First-principles data

ZnWSe4 (C2/c), at 1.5 GPa; optB88-vdW; density of states within about 0.4 eV of the Fermi level: 0.322 states/eV per atom
hexagonal LaZn$_2$ (P6/mmm); HSE; density of states within about 0.4 eV of the Fermi level: 0.743 states/eV per atom; highest zone-centre vibration of the computed cell: 167.4 cm⁻¹
tetragonal MnGaSn (I4mm); LDA (VWN); density of states within about 0.4 eV of the Fermi level: 0.734 states/eV per atom; largest spin moment on one atom: 3.114 μB
orthorhombic Nb$_3$CuAu$_2$Zn$_6$ (Cmmm), under uniaxial strain of -1.2% in the [010] direction; GGA-PBEsol; density of states within about 0.4 eV of the Fermi level: 0.406 states/eV per atom; energy relative to the unstrained cell: 0.535 meV/atom; uniaxial stress, positive in tension: -0.968 GPa
hexagonal VAl$_5$ (P6$_3$22); HSE; density of states within about 0.4 eV of the Fermi level: 0.384 states/eV per atom
Mg4Cu3AgAl4 (P2/m); r²SCAN+rVV10; density of states within about 0.4 eV of the Fermi level: 0.239 states/eV per atom; energy of mixing from MgCuAl and MgAgAl in the Imma structure: 5.462 meV/atom
monoclinic V$_3$CoIr$_2$ (C2/m); HSE; density of states within about 0.4 eV of the Fermi level: 0.684 states/eV per atom; highest zone-centre vibration of the computed cell: 272.0 cm⁻¹
orthorhombic SrPd$_2$Pt$_2$Ag (Imm2); HSE; density of states within about 0.4 eV of the Fermi level: 0.420 states/eV per atom; highest zone-centre vibration of the computed cell: 241.8 cm⁻¹; energy of mixing from SrPd4Ag and SrPt4Ag in the F-43m structure: 1.652 meV/atom
monoclinic In$_2$B$_5$N$_4$As$_3$ (Cm); GGA-PBEsol; density of states within about 0.4 eV of the Fermi level: 0.204 states/eV per atom
cubic MnGa$_4$ (Im-3m), +1% equibiaxial strain in (001); LDA; density of states within about 0.4 eV of the Fermi level: 0.525 states/eV per atom; largest spin moment on one atom: 0.833 μB; vs experiment: unstrained MnGa4 (cubic PtHg4 type, Im-3m): ordered moment = 0.8 μB (for Mn, 1.5 K, neutron powder diffraction)
tetragonal Pt$_3$RhCu$_2$Al$_6$ (I4mm), (001)-plane biaxial strain: +2%, cell clamped out of plane; HSE; density of states within about 0.4 eV of the Fermi level: 0.277 states/eV per atom; energy relative to the unstrained cell: 11.83 meV/atom; mean in-plane stress, positive in tension: 6.569 GPa
tetragonal In$_2$Ni$_2$BiSb (P-4m2); r²SCAN; density of states within about 0.4 eV of the Fermi level: 0.415 states/eV per atom; highest zone-centre vibration of the computed cell: 173.9 cm⁻¹; energy of mixing from InNiSb and InNiBi in the F-43m structure: 2.491 meV/atom
Sc2TeSe3 (Cm); GGA-PBEsol; density of states within about 0.4 eV of the Fermi level: 0.316 states/eV per atom; highest zone-centre vibration of the computed cell: 263.6 cm⁻¹; energy of mixing from ScTe2 and ScSe2 in the Immm structure: -6.925 meV/atom
rhombohedral Y$_3$ScC$_2$ (R-3m); MS-B86bl; density of states within about 0.4 eV of the Fermi level: 0.712 states/eV per atom; energy of mixing from Y2C and Sc2C in the R-3m structure: 18.12 meV/atom
tetragonal TaNb$_2$W$_3$ (P4/mmm); r²SCAN+SOC; density of states within about 0.4 eV of the Fermi level: 0.726 states/eV per atom
hexagonal SrCo$_2$Al$_9$ (P6/mmm); WC; density of states within about 0.4 eV of the Fermi level: 0.205 states/eV per atom
Ba3Mg2ZnCu6 (C2/m); AM05; density of states within about 0.4 eV of the Fermi level: 0.528 states/eV per atom
tetragonal PtAu (P4/mmm), SL with (m, n) = (1, 1); WC+SOC; density of states within about 0.4 eV of the Fermi level: 0.866 states/eV per atom
hexagonal W$_3$Te$_4$ (P6$_3$/m), with the lattice vectors of Nb$_3$Te$_4$; r²SCAN+SOC; density of states within about 0.4 eV of the Fermi level: 0.729 states/eV per atom
tetragonal Sc$_2$CoAl$_8$ (P4/mmm); OFR2; density of states within about 0.4 eV of the Fermi level: 0.332 states/eV per atom
γ′-TaCo$_3$; WC; density of states within about 0.4 eV of the Fermi level: 1.072 states/eV per atom
AlGa (Cm); HSE; density of states within about 0.4 eV of the Fermi level: 0.142 states/eV per atom
trigonal Cu$_2$GeS$_3$ (P31m), with the lattice vectors of Cu$_2$GeSe$_3$; HSE (remark: doubtful: a control may not isolate what it is meant to, or may not be quite as described); density of states within about 0.4 eV of the Fermi level: 0.256 states/eV per atom
monoclinic ordered TiS$_{1.5}$Se$_{0.5}$ (C2/m); vdW-DF-C09; density of states within about 0.4 eV of the Fermi level: 0.286 states/eV per atom